{"formula": "URh2Si2", "sg": "Fmmm", "xc": "HSEsol", "density of states within about 0.4 eV of the Fermi energy [states/eV per atom]": 0.330, "largest on-site spin moment [μ_B]": 2.045, "measured": "URh2Si2 (I4/mmm): ordered moment = 1.96 μB (for U, at 4.2 K, by neutron diffraction, on a polycrystal)"}
{"formula": "MgHf3ZrN5", "sg": "Cm", "xc": "MACE-MPA-0 (machine-learned potential)", "mean atomic volume [Å³/atom]": 11.5}
{"formula": "Mn2Fe(001) surface", "sg": "C2/c", "case": "t_film = 9.8 Å", "xc": "r2SCAN", "average nearest-neighbor distance [Å]": 2.334, "slab thickness d between the centres of the outermost atoms [Å]": 7.700, "min. internuclear distance [Å]": 2.299}
{"formula": "Ti2IrCo2PtAl2", "sg": "P-4m2", "xc": "PET-OMat-S (machine-learned potential)", "mean atomic volume [Å³/atom]": 13.9}
{"formula": "stannite-type CuZn2InS4", "case": "Hg substituting for Zn (Hg(Zn)), substituted fraction x = 1/8", "xc": "MS-PBEl", "calculated largest energy gap near the Fermi level [eV]": 0.909, "calculated occupied-unoccupied gap [eV]": 0.909}
{"formula": "CaAl2Te4(100) surface", "sg": "P4/nbm", "case": "t_film = 4.0 Å", "xc": "HSE03", "calculated band gap [eV]": 2.62}
{"formula": "Mg2CuGaS4", "sg": "I-42m", "case": "Cd substituting for Cu, 1 in 5", "xc": "r2SCAN", "lattice parameter along the a axis [Å]": 5.559, "c-axis length [Å]": 10.96, "average nearest-neighbor distance at the 4-coordinate dopant site [Å]": 2.568, "lattice volume change on a per-atom basis [%]": 2.819}
{"formula": "Ag2CrGaF8", "sg": "Cmmm", "case": "neutral vacant F site (Va(F)) (next to 1 Ga), vs. pure elements, 24 atoms/cell", "xc": "r2SCAN", "energy of formation [eV]": 5.07}
{"formula": "MgCdZn2Te4", "sg": "I-4", "xc": "HSE06", "calculated largest energy gap near the Fermi level [eV]": 2.289, "calculated occupied-unoccupied gap [eV]": 2.289}
{"formula": "Ti4MoBi", "sg": "C2/m", "xc": "v2-sregTM", "density of states within about 0.2 eV of the Fermi energy [states/eV per atom]": 0.653}
{"formula": "fct CoPt", "xc": "MEAM (force field)", "mixing energy relative to Co and Pt in the Fm-3m structure [meV/atom]": -168.8}
{"formula": "Al2SSe2", "sg": "I41md", "case": "neutral vacant S site (Va(S)), periodic cell with 30 atoms", "xc": "r2SCAN50", "calculated largest energy gap near the Fermi level [eV]": 3.893, "calculated occupied-unoccupied gap [eV]": 3.893}